Calculations on magnesium copper oxide (MgCuO2) (P-6m2, hexagonal) with MACE-MPA-0 (machine-learned potential) yield a lowest ω_opt(Γ) (< 0 if imaginary) of 172.1 1/cm. With BLYP, we obtain for lead hafnium titanium oxide (Pb2HfTiO6) (R3m, rhombohedral) (remark: without LO-TO splitting) a maximum zone-center phonon frequency (no LO-TO splitting) of 759 1/cm. Calculations on Co2ZrWO8 (Amm2) with r2SCAN (remark: not the ground state) yield a largest on-site spin moment of 2.789 μB. With PBEsol, we obtain for cobalt nickel antimonide (Co3Ni3Sb2) (P4mm, tetragonal) (-0.5% uniaxial strain along [100]) a net magnetic moment μ of 0.15 Bohr magnetons per atom. With GFN1-xTB (tight binding), we obtain for zinc-blende InAs (F-43m, cubic) (+2% biaxial strain in the (110) plane) (remark: without LO-TO splitting) a maximum zone-center phonon frequency (no LO-TO splitting) of 221 1/cm. In the lab, unstrained InAs (zinc blende, F-43m) shows a highest zone-centre phonon of 218.7 cm⁻¹ (300 K, micro-Raman backscattering). With SevenNet-0 (machine-learned potential), we obtain for SnSiC2 (R3m, rhombohedral) (remark: without LO-TO splitting) a maximum zone-center phonon frequency (no LO-TO splitting) of 713 1/cm. With GFN1-xTB (tight binding), we obtain for CGeSi (Imma) an average volume per atom of 15.6 A^3/atom. With PBE+D3(BJ), we obtain for Nb2Mo2Se7Te (P3m1, trigonal) (remark: without LO-TO splitting) a maximum zone-center phonon frequency (no LO-TO splitting) of 336 1/cm. Calculations on kyanite (Al2SiO5) (+3% uniaxial strain along [001]) with PBEsol yield a CBM effective mass of 0.40 m_0. With PBEsol, we obtain for MoIr intermetallic (P-3m1, trigonal) an average DOS within approximately ±0.2 eV of the Fermi level of 0.945 states/eV per atom. With PBE, we obtain for potassium strontium iodide (KSrI3) (P4/mbm, tetragonal) a formation energy per atom of -1.72 eV/atom. With PBE+D3(BJ), we obtain for Se (P3_121, trigonal) (-2.4% biaxial strain in the (0001) plane) (remark: without LO-TO splitting) a maximum zone-center phonon frequency (no LO-TO splitting) of 198 1/cm. Measurements on unstrained Se (P3221) find a highest zone-centre phonon of 237 cm⁻¹ (Raman-active A1 mode). With SevenNet-l3i5 (machine-learned potential), we obtain for Pt3Zn3Ga2 intermetallic (Pmm2, orthorhombic) an average volume per atom of 15.2 A^3/atom. With PW91, we obtain for MnFe2Pd4Ni5 intermetallic (Pmm2, orthorhombic) (+2% biaxial strain in the (001) plane) an average DOS within approximately ±0.4 eV of the Fermi level of 0.828 states/eV per atom, a spin polarization ratio near the Fermi energy of -45.61 % and a largest on-site spin moment of 3.532 μB. With MACE-MPA-0 (machine-learned potential), we obtain for BaPbSO6 (F-43m) a longitudinal sound velocity v_l (polycrystalline) of 3.124 km s⁻¹, an aggregate shear-wave velocity V_S of 1.652 km s⁻¹ and a Θ_D (elastic) of 214.8 K. With r2SCAN, we obtain for lead niobium oxide (PbNbO3) (Pm-3m, cubic) (on the lattice of CaNbO3) a computed bandgap energy of 0.00 eV. Calculations on B4N3P (R-3m) (+3% shear strain between [1-100] and [11-20]) with GFN1-xTB (tight binding) (remark: doubtful) yield a directional harmonic mean hole mass ⟨1/m_h*⟩⁻¹ of 1.526 m_0. With CHGNet 0.3.0 (machine-learned potential), we obtain for Pb2SeS (P4/mmm, tetragonal) (+2.4% uniaxial strain along [001], other dimensions held) an elastic strain energy of 1.896 meV per atom and a uniaxial stress σ (positive in tension) of 0.872 GPa. With HSE06, we obtain for lanthanum copper sulfide (LaCuS2) (P2_1/c, monoclinic) (+1% uniaxial strain along [010]) a computed minimum direct band gap of 2.170 eV. With PBE, we obtain for WGeO4 (I-4m2) a formation energy per atom of -1.70 eV/atom. With PET-MAD-S 1.6 (machine-learned potential), we obtain for Sn2GeSi (R3m, rhombohedral) a formation energy per atom of 0.19 eV/atom. Calculations on Pb2Si3C3Sn2 (R3m) with PET-OMat-S (machine-learned potential) yield a formation energy per atom of 0.37 eV/atom. Calculations on B1 SiC with PBEsol yield a formation energy per atom of 0.38 eV/atom. When SiC (phase not stated) is measured, the formation enthalpy is -65 kJ/mol, or -0.337 eV/atom (298 K). With PBE, we obtain for Hf4ZrC2N3 (Imm2, orthorhombic) (+1% biaxial strain in the (001) plane, other dimensions held) an average DOS within approximately ±0.2 eV of the Fermi level of 0.273 states/eV per atom, an elastic strain energy of 4.346 meV per atom and a mean biaxial stress (tension positive) of 5.978 GPa.